Calculated properties

When a sheet of PtS2 (+2.4% biaxial strain in its plane) is calculated with PBE, the EA is 4.69 eV. We ran PBE+rVV10L on rhombohedral C [R-3m, #166] (+1% uniaxial strain along [11-20]) and found that its cell volume per atom is 9.5 Å3/atom. Measurements on unstrained C (Fd-3m) find a volume of 5.67 Å³/atom (323 K, diffraction). When trigonal Al2YbYO6 [P-3m1, #164] is calculated with PBEsol (remark: 4f levels left out), the mh* (harmonic average over directions) is 1.129 mₑ, the isotropic shear modulus μ (Hill approximation) is 91.61 GPa, the Young's modulus E in the Hill approximation is 236.9 GPa, the elastic constant C11 is 279.2 GPa and the elastic constant C12 is 128.3 GPa. When monoclinic Cu2AuAsSe3S [Cm, #8] (+3% uniaxial strain along [001], other dimensions held) is calculated with PBE, the average DOS within approximately ±0.2 eV of the Fermi level is 0.603 states/eV per atom, the E(ε) − E(0) is 4.097 meV per atom and the longitudinal stress in uniaxial tension (+) or compression (−) is 1.966 GPa. When Al2BN3 [P63mc] is calculated with PBE, the calculated smallest valence-to-conduction band gap at the same k-point is 4.627 eV. When monoclinic Mo4SSe5Te2 [Pm, #6] is calculated with PBE+rVV10L (remark: doubtful: it includes the strain energy of another functional's geometry), the heat of formation is -0.58 eV atom⁻¹. When monoclinic MnMgSeTe [Pm, #6] is calculated with HSE06, the calculated Eg is 0.77 eV. When trigonal Zn2Cd3CaO6 [P3m1, #156] is calculated with PBE, the cell volume per atom is 15.6 Å3/atom. We ran PBEsol on orthorhombic MnSeO4 [Cmcm, #63] (remark: not the ground state) and found that its Debye temperature (elastic) is 378.4 K. When trigonal Cu4Cl3Br [P3m1, #156] (+2.4% uniaxial strain along [1-100]) is calculated with PBEsol, the E(ε) − E(0) is 0.930 meV per atom. When cubic CdHgTe2 [F-43m, #216] is calculated with MACE-MPA-0 (machine-learned potential), the cell volume per atom is 36.9 Å3/atom. We ran PET-OMAD-S (machine-learned potential) on monoclinic Sn2In3CuAg2 [Pm, #6] and found that its isotropic shear modulus μ (Hill approximation) is 14.36 GPa and its Young's modulus E in the Hill approximation is 39.87 GPa. We ran PBE+U on K2NaVO3 [P42/mnm] and found that its largest atomic spin magnetic moment is 0.000 μ_B. We ran AM05 on Ba2SrTi3O9 [P4mm] (+1% biaxial strain in the (100) plane) and found that its calculated smallest valence-to-conduction band gap at the same k-point is 2.370 eV. When rhombohedral Ga5SbAs4 [R3m, #160] is calculated with PET-OMat-S (machine-learned potential), the bulk modulus B0 is 55 GPa. When orthorhombic SnZrSr2O6 [Pmna, #53] is calculated with HSE06@PBE, the calculated smallest valence-to-conduction band gap at the same k-point is 4.129 eV. We ran PBEsol on D019 Al3Y (-2.4% biaxial strain in the (0001) plane) and found that its cell volume per atom is 18.6 Å3/atom. We ran PBE on rhombohedral Ge5Si9 [R3m, #160] (+0.75% uniaxial strain along [0001]) and found that its lattice constant a is 3.927 Å, its cell length c is 67.91 Å, its theoretical density is 3.383 g/cm3, its average distance from each atom to its closest neighbor is 2.400 Å, its smallest first-neighbour distance of silicon is 2.375 Å and its distance from silicon to the furthest atom in its first coordination sphere is 2.440 Å. We ran r²SCAN on Ga3AlP4 [P3m1] (on the lattice of Ga3AlAs4) and found that its mh* (harmonic average over directions) is 0.253 mₑ. We ran PBE+U on tetragonal Co4Gd4Ge7 [I4/mmm, #139] and found that its cell volume per atom is 17.4 Å3/atom. When orthorhombic Zr2YKO6 [Amm2, #38] is calculated with HSEsol, the calculated Eg is 5.18 eV. When tetragonal NaInO [P-42m, #111] is calculated with PBEsol, the lowest zone-centre optic mode frequency (negative when imaginary) is -138.6 cm⁻¹. We ran PET-OMAD-S (machine-learned potential) on hexagonal MoZrN2 [P-6m2, #187] and found that its cell volume per atom is 12.5 Å3/atom. We ran PBEsol on tetragonal MoWO6 [P4cc, #103] (+0.75% uniaxial strain along [001]) and found that its cell volume per atom is 13.5 Å3/atom.